First-principles data

- ZnH2O2, nanosheet: HSE06@PBE E_vac − E_CBM 1.39 eV
- TiMoAl4 in Amm2, no. 38: PET-OMat-S (machine-learned potential) lowest zone-center optical phonon frequency (negative if imaginary) 172.6 cm-1
- Li2TaNbO6 in R-3, -2.4% biaxial strain in the (0001) plane: PET-OMAD-S (machine-learned potential) volume 10.2 Å³ per atom
- TbMn6Ge6 in P6/mmm, no. 191: GGA-PBE unit cell dimension a 5.192 angstrom, c 8.135 angstrom; vs experiment: a = 5.232, c = 8.169 Å
- YInN2 in P4/mmm, no. 123: GGA-PBE G_VRH 99.18 GPa, Young's modulus (Voigt–Reuss–Hill average) 244.1 GPa, c11 296.1 GPa, c12 63.23 GPa, c13 93.39 GPa, c33 266.2 GPa
- CaSnMoO6 in P312, no. 149: GGA-PBEsol lowest zone-center optical phonon frequency (negative if imaginary) 45.24 cm-1, average high-frequency dielectric constant 4.929, direction-averaged n(0) 2.220, signed birefringence (nε − nω) -0.408
- La3Rh2 in R-3, no. 148: r²SCAN formation enthalpy -0.70 eV per atom
- ordered Sn0.125Ge0.75Si0.125 in P3m1, no. 156: DFT-LDA unit cell dimension a 4.024 angstrom, c 13.24 angstrom, D_calc 5.210 g/cm^3, mean nearest-neighbor separation 2.437 angstrom